Calculated properties

hexagonal La2O3 ((0001) biaxial strain, ε = -1.6%) was studied in PET-OMat-S+D3(BJ) (machine-learned potential) (remark: without LO-TO splitting), where its top optical phonon equals 442 cm⁻¹. Experiment gives unstrained La2O3 (P-3m1) a highest zone-centre phonon of 408 cm⁻¹ (single crystal, Raman spectroscopy). Within PBEsol, PdSe in P63/mmc (remark: without LO-TO splitting) is found to have a top optical phonon of 191 cm⁻¹. Within PBEsol, AuAg2In in P-6m2 (remark: without LO-TO splitting) is found to have a top optical phonon of 165 cm⁻¹. Within non-SCC DFTB (tight binding), cubic diamond (C) ((111) biaxial strain, ε = +1%) (remark: without LO-TO splitting) is found to have a top optical phonon of 1353 cm⁻¹. Experimentally, unstrained C (diamond, Fd-3m) has a highest zone-centre phonon of 1332 cm⁻¹ (single crystal, T2g, Raman). Sc5Al2N7 in R-3m was studied in PET-OMat-S (machine-learned potential) (remark: without LO-TO splitting), where its top optical phonon equals 686 cm⁻¹. Within PET-MAD-S 1.6 (machine-learned potential), a freestanding sheet of MoSe2 (-0.5% uniaxial strain along the shortest lattice vector) (remark: without LO-TO splitting) is found to have a top optical phonon of 352 cm⁻¹. Al5PAs4 in R3m was studied in GFN1-xTB (tight binding) (remark: without LO-TO splitting), where its top optical phonon equals 418 cm⁻¹. Within PBEsol, LiGaO2 in P41212 (remark: without LO-TO splitting) is found to have a top optical phonon of 725 cm⁻¹. Within vdW-DF2, SiC in P63/mmc (at a pressure of 4 GPa) (remark: without LO-TO splitting) is found to have a top optical phonon of 987 cm⁻¹. In experiments on SiC (3C (zinc blende), F-43m) at ambient pressure, the highest zone-centre phonon is 797.5 cm⁻¹ (292 K, FTIR reflectance). Within MACE-MPA-0 (machine-learned potential), Cd3Zn3S5Se in P3m1 (remark: without LO-TO splitting) is found to have a top optical phonon of 305 cm⁻¹. tetragonal HfO2 was studied in LDA (remark: without LO-TO splitting), where its top optical phonon equals 681 cm⁻¹. In the lab, HfO2 (P21/c) shows a highest zone-centre phonon of 773 cm⁻¹ (Raman scattering). CaTiO2Se in Pmm2 was studied in LDA (remark: without LO-TO splitting), where its top optical phonon equals 638 cm⁻¹.